Calculated properties

When NbZrS₂Te₂ in #8 is calculated with HSE06+D3(BJ), the volume per atom is 22.7 Å³ per atom. We ran BEEF-vdW on Rb₂MoCl₄Br₂ in #139 and found that its volume per atom is 32.5 Å³ per atom. We ran TM on Y2ScInN4 in Cmmm and found that its volume per atom is 13.4 Å³ per atom. We ran PBEsol on Ca₃Ag₂Ga in #65 and found that its volume per atom is 23.9 Å³ per atom. We ran r2SCAN on CsLaS₂ in #166 and found that its volume per atom is 32.9 Å³ per atom. When Sc2InGa2N5 in I4mm is calculated with MS1, the volume per atom is 11.2 Å³ per atom. We ran MACE-MPA-0 (machine-learned potential) on Ta₂CoAl₃ in #166 (at 2.5 GPa) and found that its volume per atom is 14.6 Å³ per atom. We ran LDA on InAl3P3As in Pmm2 and found that its volume per atom is 21.7 Å³ per atom. In experiments on La4Se3O4 (Amm2), the volume is 21.02 Å³/atom (298 K, diffraction). We ran LDA on La₄Se₃O₄ in #38 and found that its volume per atom is 20.0 Å³ per atom. We ran r2SCAN on MgZr₂Al in #123 and found that its volume per atom is 20.9 Å³ per atom. We ran CHGNet 0.3.0 (machine-learned potential) on Ca₂Co₄B₄ON in #65 (-1.2% uniaxial strain along [100]) and found that its volume per atom is 10.6 Å³ per atom. When MgCd₃Zn₂Se₆ in #156 is calculated with HSE06, the volume per atom is 26.6 Å³ per atom. When chalcopyrite CuAlTe₂ (+3% biaxial strain in the (100) plane) is calculated with HSE06, the volume per atom is 28.4 Å³ per atom. We ran PBEsol on Mg4SeTe3 in R3m (-0.8% biaxial strain in the (0001) plane) and found that its volume per atom is 31.2 Å³ per atom. We ran PET-OMAD-S (machine-learned potential) on ordered Sc₀.₅Al₀.₅YN₂ in #10 and found that its volume per atom is 12.1 Å³ per atom. When SrHfPt2 in Cmmm is calculated with r2SCAN, the volume per atom is 21.4 Å³ per atom. As measured, Li2S (Fm-3m) has a volume of 15.62 Å³/atom (diffraction). We ran WC on antifluorite Li₂S in #225 and found that its volume per atom is 15.4 Å³ per atom. When Pd₅Zn in #65 is calculated with r2SCAN+rVV10, the volume per atom is 14.4 Å³ per atom. We ran SCAN+rVV10 on LiS₈ in #2 (at 1.5 GPa) and found that its volume per atom is 19.7 Å³ per atom. As measured, Zn2GeO4 (R-3) has a volume of 13.41 Å³/atom (diffraction). When cubic spinel Zn₂GeO₄ is calculated with PBEsol, the volume per atom is 10.3 Å³ per atom. When CaSiAs₂ in #122 is calculated with PET-OMat-S (machine-learned potential), the volume per atom is 24.7 Å³ per atom. We ran PBEsol on Ti5VCN5 in P3m1 and found that its volume per atom is 9.2 Å³ per atom. We ran SevenNet-0+D3(BJ) (machine-learned potential) on LiSbS2 in Pnma and found that its volume per atom is 21.2 Å³ per atom. When Zr₂FePd in #123 is calculated with PET-OMat-S (machine-learned potential) (remark: doubtful: it relaxed to a cell whose proportions differ from the given one's by over 8%), the volume per atom is 17.3 Å³ per atom. We ran LDA on BaPdSn in P63/mmc and found that its volume per atom is 28.5 Å³ per atom. We ran HSE06 on K4H2ClBr in P2/m and found that its volume per atom is 29.0 Å³ per atom. We ran rev-vdW-DF2 on LiScNiSi in #216 (+1.2% biaxial strain in the (001) plane) and found that its volume per atom is 13.3 Å³ per atom. When Ba3OTe2 in P-3m1 is calculated with HSE06, the volume per atom is 34.6 Å³ per atom. We ran TM on ordered Ga₀.₇₅Al₀.₂₅P₀.₂₅As₀.₇₅ in #160 and found that its volume per atom is 21.9 Å³ per atom. We ran r2SCAN on Ba6Sr2MgCa3 in Imm2 (+1.5% uniaxial strain along [100]) and found that its volume per atom is 53.0 Å³ per atom. We ran optB88-vdW on TaVMo₂ in #12 and found that its volume per atom is 15.8 Å³ per atom. When AlB₂ in #191 is calculated with PBEsol, the volume per atom is 8.5 Å³ per atom.